- Ga2AlAs3 (Cmc21): r²SCAN minimum optical phonon frequency ω_min at the Γ point (imaginary modes negative) 65.04 cm^-1, orientation-averaged phonon thermal conductivity at room temperature 32.81 W/(m·K), Tr(κL)/3 at room temperature with zero isotopic mass variance 33.32 W/(m·K)
- hexagonal diamond Si (P63/mmc): r²SCAN V/N 20.1 Å³ per atom [measured: Si (Fd-3m): volume = 20.02 Å³/atom (diffraction)]
- 3R-WS2 (R3m), +4.5% biaxial strain in the (0001) plane: r2SCAN+rVV10 strain energy per atom 64.83 meV atom⁻¹, direction-averaged in-plane stress σip (positive for tension) 12.10 GPa
- NaCl-type MgTe: TM V/N 25.6 Å³ per atom [measured: MgTe (P63mc): volume = 33.00 Å³/atom (diffraction)]
- BaMg2SeS2 (Immm): GGA-PBEsol (remark: without LO-TO splitting) ω_max(Γ) 299 cm^-1
- Pb2SiGe2C (P3m1): r2SCAN+rVV10 (remark: doubtful: it includes the strain energy of another functional's geometry) enthalpy of formation 0.63 eV per atom
- Zr3Ru3Ir3Al2In (Imm2): MACE-MPA-0 (machine-learned potential) transverse sound velocity vt of the polycrystalline aggregate 2.700 km s⁻¹, θD from elastic constants 356.0 K
- Na3Cl2Br (P-3m1): GGA-PBEsol minimum optical phonon frequency ω_min at the Γ point (imaginary modes negative) 72.59 cm^-1
- NaPS2 (C2/c): AM05 orientationally averaged electronic relative permittivity εr,∞ 6.968, isotropically averaged refractive index n(λ → ∞) 2.640
- Y3Cu2 (Cmmm): r²SCAN enthalpy of formation -0.18 eV per atom
- Al2BiSbO8 (Cmmm): AFQMC energy of cohesion 4.938 eV per atom
- Li2MnSnSe4 (I-4), (001)-plane biaxial strain: +1.5%: RS-DDH max. atomic spin moment ms 4.517 μB